How well do first-principles methods describe NaSi (C2/c)?

Highest zone-center phonon (calculated without LO-TO splitting): calculated: r2SCAN 504 cm⁻¹ | measured: 480 cm⁻¹ (powder, Raman at ambient conditions)
Volume: calculated: PBE 24.25 Å³/atom; r2SCAN+rVV10 23.23 Å³/atom; PET-MAD-S 1.6 (machine-learned potential) 23.36 Å³/atom; SevenNet-l3i5+D3(BJ) (machine-learned potential) 21.61 Å³/atom; r2SCAN 23.67 Å³/atom; PBEsol 23.01 Å³/atom; vdW-DF-cx 23.65 Å³/atom | measured: 24.23 Å³/atom (293 K, diffraction)
Bulk modulus: calculated: r2SCAN+rVV10 24 GPa; r2SCAN 21 GPa | measured: 24 GPa (powder, Murnaghan equation of state)